{"formula": "BaIn2", "sg": "#74", "case": "NSP calculation", "xc": "r²SCAN", "cell volume per atom [Å3/atom]": 33}
{"formula": "La6SbI8", "sg": "#148", "xc": "r2SCAN+rVV10", "cell volume per atom [Å3/atom]": 39}
{"formula": "SmPdSb2", "sg": "#129", "xc": "r²SCAN", "cell volume per atom [Å3/atom]": 24}
{"formula": "Na5Mn2(CO3)2(PO4)2", "sg": "P-1", "xc": "r2SCAN+U", "cell volume per atom [Å3/atom]": 12}
{"formula": "spinel ZnIn2O4", "sg": "Fd-3m", "xc": "HSEsol", "cell volume per atom [Å3/atom]": 12}
{"formula": "LaAu4", "sg": "#139", "xc": "r²SCAN", "cell volume per atom [Å3/atom]": 22}
{"formula": "CsDyCdTe3", "sg": "#63", "xc": "r2SCAN+rVV10", "cell volume per atom [Å3/atom]": 37}
{"formula": "Pt4GaSi3", "sg": "#6", "xc": "r²SCAN", "cell volume per atom [Å3/atom]": 15}
{"formula": "As2O3 (diarsenic trioxide)", "sg": "#4", "xc": "r2SCAN+D4", "cell volume per atom [Å3/atom]": 16, "experimental value": "As2O3 (P21/c): volume 16.34 Å³/atom (298 K, diffraction)"}
{"formula": "CaLa2HfO6", "sg": "#148", "xc": "HSE06", "cell volume per atom [Å3/atom]": 15}
{"formula": "Y2SiTe", "sg": "#166", "xc": "r²SCAN", "cell volume per atom [Å3/atom]": 28}
{"formula": "Pd5AuTe", "sg": "#123", "xc": "r²SCAN", "cell volume per atom [Å3/atom]": 17}